First-principles data

Compound; Space group; Case; Method; Remark; Result; expt.
MnP-type PtGe; Pnma; -; LAK; -; calculated bandgap energy 0.00 eV; band gap 0 eV (a metal, no gap)
YTiO3; P63/mmc; -; SevenNet-l3i5 (machine-learned potential); -; formation energy -3.19 eV per atom; -
cubic LiRuSc2; Fm-3m, cubic; -; SevenNet-0 (machine-learned potential); without LO-TO splitting; highest phonon wavenumber at q = 0 (without LO–TO splitting) 341 cm⁻¹; -
tetragonal Cu2GaScSe4; I-4, tetragonal; -; r²SCAN; -; calculated bandgap energy 1.27 eV; -
Cr2AlNbSe6; R3; -0.75% biaxial strain in the (0001) plane; r²SCAN; -; "density of states within about 0.2 eV of the Fermi energy 0.245 states/eV per atom; spin polarisation in the vicinity of the Fermi level -96.89 %; largest atomic spin magnetic moment 2.887 Bohr magnetons"; -
tetragonal LiTaO3; P4/mbm, tetragonal; -; GGA-PBE; -; atomic volume 11.6 A^3/atom; LiTaO3 (R3c): volume 10.57 Å³/atom (293 K, diffraction)
Pt2Ni2SiGe3; Pm; -; PET-OMat-S (machine-learned potential); without LO-TO splitting; highest phonon wavenumber at q = 0 (without LO–TO splitting) 337 cm⁻¹; -
rhombohedral LaLuIn2O6; R32, rhombohedral; -; r²SCAN; -; atomic volume 13.5 A^3/atom; -